First-principles data

LDA run on FeSi-type RuSi in P213 finished: calculated lowest direct bandgap = 0.320 eV [experimental value: band gap = 0.26 eV (electrical transport)]
PBE run on Na4LiF5 in I4/mmm, +1% biaxial strain in the (001) plane finished: a = 3.305 Å, cell length c = 22.70 Å, crystallographic density Dx = 2.596 g cm⁻³, mean nearest-neighbor separation = 2.214 Å, shortest Li–X distance (X in the first shell) = 2.094 Å, longest Li–neighbour distance in the first coordination sphere = 2.337 Å
PBE run on BaAu4Bi2 in R-3m finished: crystallographic density Dx = 11.35 g cm⁻³, mean nearest-neighbor separation = 2.975 Å, a = 4.930 Å, cell length c = 28.02 Å, average distance from the Bi site to its 4 nearest neighbors = 2.906 Å
optB88-vdW run on ordered Ba0.5Sr0.5TiO3 in Fm-3m, [001], [110] shear strain component = +1.12% finished: mh* (harmonic average over directions) = 1.149 m_0, strain energy Es = 0.608 meV atom⁻¹, shear stress = 1.375 GPa
GW (G0W0@PBEsol) run on yttrium tantalate in I-4m2 finished: calculated band gap Eg = 4.18 eV [experimental value: YTaO4 (phase not stated): optical gap = 5.0 eV (luminescence excitation spectrum)]
PBE0@PBE run on In2GaAl3N6 in Cm, uniaxially strained by +1.6% along [010] finished: calculated band gap Eg = 3.19 eV
GFN1-xTB (tight binding) run on boron phosphide in P-6m2 finished: incompressibility = 76 GPa [experimental value: BP (diamond-like, F-43m): bulk modulus = 174 GPa]
PBE run on InGaSe3 in P63/mmc finished: crystallographic density Dx = 5.413 g cm⁻³, mean nearest-neighbor separation = 2.627 Å, a = 4.255 Å, cell length c = 16.49 Å, mean first-shell distance at the Se site = 2.710 Å